| formula | symmetry | case | theory | calculated direct band gap [eV] | measured |
|---|---|---|---|---|---|
| La$_4$Cu$_6$MnS$_{10}$ | P$\bar{1}$, No. 2 | with r2SCAN cell and atomic positions | HSE06 | 2.49 | - |
| zinc-blende CdSe | F-43m | - | optB88-vdW | 0.36 | band gap 1.7 eV (sphalerite, 300 K, direct) |
| Mn$_2$SiO$_4$ olivine | - | - | r²SCAN+U | 2.80 | - |
| monoclinic Cu$_2$GeS$_3$ | - | - | B3LYP | 1.39 | band gap 1.65 eV (powder, 295 K, quantum-efficiency edge) |
| B1 LiBr | - | - | HSEsol | 6.23 | band gap 7.95 eV (NaCl structure) |
| orthorhombic LaGaO$_3$ | Pnma, No. 62 | - | BEEF-vdW | 3.37 | band gap 4.4 eV (orthorhombic perovskite) |
| KBaB$_5$O$_9$ | P2$_1$/c, No. 14 | - | HSEsol | 6.78 | - |
| PbCu$_2$O$_2$ | C2/c, No. 15 | - | revPBE | 0.88 | band gap 1.7 eV (powder, optical measurement) |
| orthorhombic PbBr$_2$ | - | at the r2SCAN+rVV10 geometry | G0W0@r²SCAN | 4.82 | optical gap 3.93 eV (8 K, two-photon excitation spectroscopy) |
| bismuthinite (Bi$_2$S$_3$) | - | - | LDA | 1.17 | Bi2S3 (Pnma): smallest direct gap 1.7 eV (electrodeposited film) |
| cristobalite-type BPO$_4$ | I$\bar{4}$, No. 82 | with r2SCAN cell and atomic positions | r²SCANh | 9.45 | - |
| LiSrAlF$_6$ (LiSAF) | - | - | HSEsol | 9.80 | optical gap 10.4 eV (optical absorption edge) |
| cubic SrF$_2$ | Fm$\bar{3}$m, No. 225 | with r2SCAN cell and atomic positions | evGW0 | 11.71 | - |
| Tl$_2$S | R3, No. 146 | - | HSE06, corrected for spin-orbit coupling | 1.50 | band gap 1.12 eV (anti-CdI2-type superstructure, optical absorption) |
| KInSe$_2$ | C2/c, No. 15 | - | r²SCANh | 2.64 | KInSe2 (C2/c): band gap 2.71 eV (film, UV/visible spectroscopy) |
| K$_2$Mo$_3$O$_{10}$ | C2/c, No. 15 | - | r²SCAN | 3.74 | - |
| Tl$_6$SeI$_4$ | P4/mnc, No. 128 | - | r²SCAN+rVV10 | 1.67 | band gap 1.86 eV |
| B1 MgO | - | - | HSE06 | 6.54 | band gap 7.7 eV (approximate) |
| tetragonal SrWO$_4$ | - | with r2SCAN cell and atomic positions | an optimally tuned hybrid with spin-orbit coupling | 7.07 | - |
| β-AgI | P6$_3$mc, No. 186 | at the r2SCAN+rVV10 geometry | PBEsol-1/2 | 3.15 | band gap 2.8 eV |
| ferberite (FeWO$_4$) | - | - | B3LYP | 2.77 | - |
| Rb2Cu2TiS4 | P42/mcm | on the r2SCAN structure | an optimally tuned hybrid with spin-orbit coupling | 3.60 | - |
| K$_2$Mn(SO$_4$)$_2$·2H$_2$O | P$\bar{1}$, No. 2 | lattice parameters and atomic positions from r2SCAN+U | B3LYP | 6.07 | - |
| c-Si | - | with r2SCAN cell and atomic positions | QSGW | 3.59 | smallest direct gap 3.4 eV (300 K) |